La3C2Br3 (C2221): calculated and measured properties

Volume
- calculated, r2SCAN+rVV10: 26.44 Å³/atom
- lab: 26.23 Å³/atom (diffraction)